Computed values

crystal	space group	system	theory	result	measured
cubic BZO	-	-0.8% [111] uniaxial strain	r2SCAN	calculated band gap 3.8 eV	unstrained BaZrO3 (cubic perovskite, Pm-3m): band gap 4.8 eV (powder, UV-visible spectroscopy)
ordered Cd₀.₂Zn₀.₈S	R3m	-	mBJ	hole mass (harmonic mean over directions) 0.808 m_e	-
tantalum nickel selenide	-	freestanding sheet, +4.5% in-plane biaxial strain	PBE	energy relative to the unstrained cell 29.10 meV/atom; mean in-plane stress, positive in tension 2.840 N/m	-
GeHgIr₄Mn₂	R-3m	-3% biaxial strain parallel to (0001)	PET-OMat-S (machine-learned potential)	volume 15 Å³ per atom	-